Computed values

| Crystal | Symmetry | System | Theory | V/N [Å³ per atom] | measured |
|---|---|---|---|---|---|
| Sc2SeTe2 | R3m | - | DFT-LDA | 26 | - |
| intermetallic Ni2InBi | Pmn21 | under biaxial strain of +1.5% in the (010) plane | DFT (PBE) | 18 | - |
| Ta2NbVO10 (tantalum niobium vanadium oxide) | Amm2 | - | DFT (PBE) | 17 | - |
| Sr2Zr2P3Cl3 | Amm2 | - | DFT (PBE) | 25 | - |
| ordered Cs0.5K0.5CaSb | Pmmm | - | DFT (PBEsol) | 44 | - |
| ordered W0.5Mo0.5S3 | P4/mmm | - | PET-MAD-S 1.6 (machine-learned potential) | 25 | - |
| SrAl2Si2 (strontium aluminum silicide) | P-3m1 | - | DFT (PBE) | 23 | - |
| tiemannite (mercury selenide) | - | under biaxial strain of +1.2% in the (001) plane | DFT (PBEsol) | 29 | unstrained HgSe (F-43m): volume 28.15 Å³/atom (diffraction) |
| intermetallic RuCu | Cmmm | - | PET-OMAD-S (machine-learned potential) | 13 | - |
| GaAl2As3 (gallium aluminum arsenide) | Cc | - | PET-OMAD-S (machine-learned potential) | 23 | - |
| AuAgBrI | P3m1 | - | PBE+D3 | 28 | - |
| SrSnGe2 (strontium tin germanide) | P4/mmm | at p = 0.5 GPa | DFT (PBE) | 24 | - |